Computed values

Within r2SCAN, Ag5Si (Amm2, #38) (uniaxial strain ε = +2% along [100]) is found to have a volume per atom of 17.0 Å^3/atom.
ordered Si0.125Ge0.875N2 (R-3, #148) was studied in PBEsol, where its volume per atom equals 8.4 Å^3/atom.
Within PBEsol, silver indium ditelluride (I-42d, #122) is found to have a volume per atom of 33.0 Å^3/atom. When AgInTe2 (I-42d) is measured, the volume is 33.02 Å³/atom (diffraction).
Within HSE06, K3NbSe2Te2 (Fmm2, #42) is found to have a volume per atom of 37.1 Å^3/atom.
CaPt3Sc2 (P4/mmm, #123) (uniaxial strain ε = -3% along [001]) was studied in MACE-MPA-0 (machine-learned potential), where its volume per atom equals 19.0 Å^3/atom.
AuSbSr2 (Fm-3m, #225) was studied in HSE06, where its volume per atom equals 30.9 Å^3/atom.
Within PBEsol, CdS3Zn2 (Cmc21, #36) is found to have a volume per atom of 20.9 Å^3/atom.
Ba2LaO6Ta (C2/m, #12) was studied in CHGNet 0.3.0 (machine-learned potential), where its volume per atom equals 16.6 Å^3/atom.
Within HSE06, F4MnZn (Pnc2, #30) (remark: not the ground state) is found to have a volume per atom of 12.3 Å^3/atom.
ordered MgS0.25Se0.5Te0.25 (Fmm2, #42) was studied in LDA, where its volume per atom equals 26.5 Å^3/atom.
Within PBEsol, Mn5V4 (I4/mmm, #139) is found to have a volume per atom of 11.3 Å^3/atom.
Within MACE-MPA-0 (machine-learned potential), Al6CrZr (P4/mmm, #123) is found to have a volume per atom of 15.9 Å^3/atom.
MgHfO3 (R-3) was studied in r2SCAN, where its volume per atom equals 11.3 Å^3/atom.
AuCuNiSn2 (P3m1, #156) was studied in PBEsol, where its volume per atom equals 17.3 Å^3/atom.
Within SevenNet-0 (machine-learned potential), Br5Cs2Rh (P4/mmm, #123) is found to have a volume per atom of 39.7 Å^3/atom.
Within SevenNet-l3i5+D3(BJ) (machine-learned potential), Bi2TeI (R-3m) (-1.6% biaxial strain in the (0001) plane) is found to have a volume per atom of 36.2 Å^3/atom.